DFT results

NbMo3Se8 (space group Imm2) by PBE+D3(BJ) → E_form -0.7 eV atom⁻¹
orthorhombic ZrWSi4 (space group F222, #22) by GGA-PBE → E_form -0.4 eV atom⁻¹
cubic ordered PbZr0.5Ti0.5O3 (space group Fm-3m, #225) by r²SCAN → E_form -2.6 eV atom⁻¹
La3ScO6 (space group P3m1) by GGA-PBEsol → E_form -3.5 eV atom⁻¹
orthorhombic DyNiGe (space group Pnma, #62) by GGA-PBE → E_form -0.8 eV atom⁻¹
Li2TaOF5 (space group P31) by GGA-PBE → E_form -3.1 eV atom⁻¹
trigonal HfZrAlN3 (space group P3m1, #156) by PET-OMat-S (machine-learned potential) → E_form -1.5 eV atom⁻¹
Mn6PtNi (space group P4/mmm) by GGA-PBEsol → E_form 0.0 eV atom⁻¹
orthorhombic PdNiSi2 (space group Pmn2_1, #31) by DFT-LDA → E_form -0.6 eV atom⁻¹
orthorhombic Al3P2As (space group Imm2, #44) by PBE+D3 → E_form -0.6 eV atom⁻¹
orthorhombic TbCoPb (space group Pmc2_1, #26) by GGA-PBE → E_form -0.2 eV atom⁻¹
trigonal Hf3V2Te10 (space group P-3m1, #164) by DFT-LDA (remark: doubtful: it includes the strain energy of another functional's geometry) → E_form -0.6 eV atom⁻¹
monoclinic K2TiCl6 (space group P2_1/c, #14) by GGA-PBE (remark: doubtful: it includes the strain energy of another functional's geometry) → E_form -1.8 eV atom⁻¹; vs expt.: K2TiCl6 (Fm-3m): formation enthalpy = -1761 kJ/mol (powder, 298.15 K, National Bureau of Standards evaluation of thermochemical measurements)
monoclinic ordered InGa0.5Al0.5O3 (space group Cm, #8) by GGA-PBE → E_form -1.8 eV atom⁻¹
Ti2NbAl5 (space group Pmm2) by revTPSS (remark: doubtful: it includes the strain energy of another functional's geometry) → E_form -0.4 eV atom⁻¹
orthorhombic W2MoO9 (space group Cmmm, #65) by GGA-PBEsol → E_form -2.1 eV atom⁻¹
trigonal InGaAlAs3 (space group P3m1, #156) by GGA-PBEsol → E_form -0.3 eV atom⁻¹
orthorhombic MgCdHF3 (space group Cmcm, #63) by optB88-vdW → E_form -2.4 eV atom⁻¹
CoTa2 (space group Fm-3m) by GGA-PBEsol → E_form 0.3 eV atom⁻¹
Ba2TiSnO6 (space group P4/mmm) by r²SCAN (remark: doubtful: it includes the strain energy of another functional's geometry) → E_form -2.9 eV atom⁻¹
monoclinic Ag4Cr3AlO8 (space group C2/m, #12) by PBE+U → E_form -1.7 eV atom⁻¹
trigonal IrCo2 (space group P-3m1, #164) by GGA-PBEsol → E_form 0.1 eV atom⁻¹
cubic Ge3TiO8 (space group P-43m, #215) by rSCAN (remark: doubtful: it includes the strain energy of another functional's geometry) → E_form -1.7 eV atom⁻¹
trigonal TaVN (space group P3m1, #156) by GGA-PBE → E_form -0.8 eV atom⁻¹